Crystal & Symmetry & Case & Theory & Computed bandgap [eV] & experimental value \\
\hline
Sr2PdO3 & Immm & - & HSE & 2.04 & - \\
Ga7TcSi8O28 & P1 & - & HSE & 3.23 & - \\
ThMo$_{2}$O$_{8}$ (thorium molybdate) & P4/mcc, #124 & - & HSE & 4.97 & - \\
As$_{7}$B$_{8}$Sb & F$\bar{4}$3m, #216 & - & HSE & 1.67 & - \\
Ba4Ag3Si20 & P-43n & - & r²SCAN & 0.00 & - \\
Be$_{2}$O$_{3}$Zn & Cmc2$_{1}$, #36 & - & HSE & 5.74 & - \\
F$_{8}$GeSn & C2/m, #12 & - & HSE & 6.41 & - \\
AgO$_{10}$S$_{3}$ & C2/c, #15 & - & HSE & 2.17 & - \\
ZnHf2O5 & Cmcm & - & HSE & 5.73 & - \\
SrTe$_{2}$ & I4/mcm, #140 & - & HSE & 0.89 & - \\
AlFO$_{3}$Ti & P4$_{2}$/m, #84 & - & HSE & 4.01 & - \\
InNaTe$_{2}$ & I$\bar{4}$2d, #122 & - & HSE & 2.12 & - \\
Na8GdGa4AlGe6O24(BH4)2 & P-4 & - & HSE & 5.52 & - \\
Al$_{17}$As$_{35}$Ga$_{18}$Ge$_{2}$ & P1, #1 & - & HSE & 1.86 & - \\
O$_{16}$Sn$_{3}$V$_{4}$ & C2/m, #12 & - & HSE & 4.35 & - \\
TaNbSi & P-62m & - & r²SCAN & 0.00 & - \\
GeMg$_{38}$O$_{40}$ & P2/m, #10 & - & HSE & 6.09 & - \\
Al$_{2}$Be$_{3}$C$_{3}$ & Cm, #8 & - & HSE06 with spin-orbit coupling & 1.37 & - \\
Ca$_{7}$O$_{48}$Ta$_{16}$Te & I$\bar{4}$2m, #121 & - & r²SCANh & 1.83 & - \\
3R-CuLaO$_{2}$ & - & - & HSE & 3.87 & - \\
BiCs$_{5}$O$_{3}$Ta & Cmc2$_{1}$, #36 & - & r²SCAN+rVV10 & 0.00 & - \\
wurtzite lithium bromide & - & - & HSE & 6.21 & LiBr (rock salt, Fm-3m): band gap 7.6 eV (mostly low-temperature values) \\
Ag$_{2}$P$_{5}$Rb$_{13}$ & P$\bar{3}$m1, #164 & - & r²SCAN+rVV10 & 1.17 & - \\
Mg2TiGeO6 & R3 & - & HSE & 5.09 & - \\
SSeTa & Pnma, #62 & no spin & r²SCAN+rVV10 & 0.00 & SSeTa (phase not stated): band gap 0 eV (a metal, no gap) \\
Co$_{2}$Cs$_{4}$N$_{7}$W$_{2}$ & P$\bar{1}$, #2 & - & r²SCAN & 0.12 & - \\
Hg3Zn5Sn8P16 & C2 & - & r²SCAN+rVV10 & 0.81 & - \\
BaPbS$_{2}$ & P2$_{1}$/c, #14 & - & HSE & 2.23 & - \\
NaSbTe$_{2}$ & Fd$\bar{3}$m, #227 & - & DD-RSH-CAM with spin-orbit coupling & 1.23 & NaSbTe2 (alloy, Fm-3m): band gap 0.47 eV \\
CrB-type GeY & - & - & r²SCAN & 0.00 & band gap 0 eV (metallic, no gap) \\
AgCuI2 & I-42d & - & HSE06+D3 & 2.46 & - \\
Sc2Fe3Al & R-3m & - & r²SCAN & 0.00 & - \\